## LuO(OH) [Pmn21]
r2SCAN+D4, Reuss's bound at 300 K results
B<sub>R</sub> (300 K, r2SCAN): 117.4 GPa

## MnLiGeF<sub>7</sub> [P-3]
r2SCAN+rVV10 results
density: 4.03 g/cm3
E<sub>hull</sub> (compound itself excluded from the hull): 23 meV/atom
cohesion energy: 4.43 eV/atom

## LaMgAl<sub>2</sub> intermetallic [Cmcm]
r2SCAN meta-GGA results
enthalpy of formation: -0.4 eV/atom

## neodymium magnesium silicide (NdMg<sub>2</sub>Si<sub>2</sub>) [P4/mmm]
DFT (PBE) results
remark: 4f levels left out
computed band gap: 0.0 eV

## calcium manganese antimonide (CaMn<sub>2</sub>Sb<sub>2</sub>) [P-3m1]
HSE06 hybrid DFT results
magnetic moment: 0.0 μB/atom

## RhSn [Pm-3m]
r2SCAN meta-GGA results
magnetic moment: 0.0 μB/atom

## manganese technetium oxide (MnTcO<sub>3</sub>) [R-3]
r2SCAN+U results
energy change from FM to the most stable non-FM ordering: -173.7 meV per magnetic atom

## Fe<sub>2</sub>PtGa intermetallic [P4/mmm], double counting: fixed, kelvin: 600
PBEsol+DMFT at 600 K with a fixed double counting results
percentage of magnetic-ion-derived states at the poorer edge of the DMFT gap E<sub>g</sub>, reported as 0 if E<sub>g</sub> is zero or set by a wide band: 0.0 %
mean persistent Fe moment (DMFT): 2.3 Bohr magnetons

## VMnBe<sub>4</sub> intermetallic [P-3m1]
r2SCAN meta-GGA results
B<sub>0</sub>: 124 GPa

## potassium nickel platinum oxide (K<sub>2</sub>NiPtO<sub>6</sub>) [C2/c]
r2SCAN+U results
atomic volume: 14 Å³/atom

## lutetium nickel silicide (LuNi<sub>2</sub>Si) [P6<sub>3</sub>/mmc]
r2SCAN meta-GGA results
enthalpy of formation: -0.7 eV/atom

## Pd2CuCd [Fm-3m]
r2SCAN meta-GGA results
atomic volume: 15 Å³/atom

## Ti<sub>2</sub>AgAu intermetallic [Pmm2], ISPIN = 1
r2SCAN meta-GGA results
atomic volume: 17 Å³/atom

## ZrWCo4Ga2 [P4/mmm]
r2SCAN meta-GGA results
atomic volume: 13 Å³/atom

## NaLiSiF6 [P312]
r2SCANh results
atomic volume: 11 Å³/atom

## NiBrCl [Pmn2<sub>1</sub>]
r2SCAN meta-GGA results
magnetic moment: 0.0 μB/atom

## ScTi intermetallic [P-6m2]
DFT (PBE) results
atomic volume: 21 Å³/atom

## lithium iron osmium oxide (LiFe<sub>3</sub>OsO<sub>8</sub>) [Cm]
r2SCAN meta-GGA results
density: 5.49 g/cm3
E<sub>hull</sub> (compound itself excluded from the hull): 152 meV/atom
cohesion energy: 5.01 eV/atom

## cadmium(II) telluride [P4<sub>2</sub>/mnm]
r2SCAN+rVV10 results
atomic volume: 36 Å³/atom
expt.: CdTe (F-43m): volume = 34.01 Å³/atom (diffraction)

## platinum telluride (Pt<sub>2</sub>Te<sub>3</sub>) [P2<sub>1</sub>/m]
r2SCAN+D4 results
density: 10.88 g/cm3
electronic DOS g(E<sub>F</sub>): 0.38 per eV per atom

## TaZnGa intermetallic [P4<sub>1</sub>22]
r2SCAN meta-GGA results
enthalpy of formation: -0.2 eV/atom

## TiTa<sub>2</sub>Os<sub>5</sub> intermetallic [P4/mmm]
DFT (PBE) results
magnetic moment: 0.0 μB/atom

## ScZnIn intermetallic [P6<sub>3</sub>mc]
r2SCAN meta-GGA results
density: 6.21 g/cm3
E<sub>hull</sub> (compound itself excluded from the hull): -40 meV/atom
cohesion energy: 3.11 eV/atom
electronic DOS g(E<sub>F</sub>): 0.18 per eV per atom

## diantimony trioxide [P6<sub>3</sub>]
DFT (PBE) results
enthalpy of formation: -1.3 eV/atom
expt.: Sb2O3 (phase not stated): formation enthalpy = -168.4 kcal/mol (298 K)